Computed values

Formula, Space group, Case, experiment, Functional, Remark, Calculated electronic band gap [eV]
Pd2AuBi, -, "(110) film, about 9 Å thick, with Ag for the outermost Au", -, HSE06, -, 0.00
RuCo2Ag (11-20), P3m1, slab thickness = 5.3 Å, -, HSE06, -, 0.00
AlB2-type BaGa2, P6/mmm, "(11-20) surface, 13.1 Å film", -, TM, -, 0.00
ScInSe2 (11-20), R-3m, slab thickness = 9.6 Å, -, HSE06, -, 1.09
Cd4ZnO5, R3m, -, "Cd0.8Zn0.2O (alloy, Fm-3m): optical gap 2.52 eV (film, Optical gap)", HSE06, -, 1.07
HfSc5Ru4Ni2, I4/mmm, -, -, HSE06, -, 0.00
Hf3Zn2In, P4/mmm, -, -, HSE12s, -, 0.00
Ni5Al (010), Pmmn, slab thickness = 11.1 Å, -, HSEsol, -, 0.00
MgZn2S2Te (010), Imm2, slab thickness = 10.2 Å, -, HSE06, -, 2.13
K2MgGeS4 (100), I-42m, slab thickness = 3.8 Å, -, WC, -, 2.71
Y3Cu (110), P4/mmm, slab thickness = 12.2 Å, -, HSE06, -, 0.00
ZrMnPt2, -, "(100) slab, ca. 8 Å thick, outermost manganese exchanged for cobalt", -, r2SCAN, doubtful: the cell isn't fully relaxed, 0.00
InAsF6 (11-20), R-3, slab thickness = 15.2 Å, -, LDA, -, 3.68
LaCu2F6, C2/m, "(110) surface, 7.4 Å film", -, HISS, -, 0.91
Co3Pt4Ni2 (100), C2/m, slab thickness = 7.8 Å, -, HSE06, -, 0.00
rubidium tin trichloride (RbSnCl3), P21/m, "(100)-oriented surface, slab thickness = 5.5 Å", -, HSE06, -, 4.51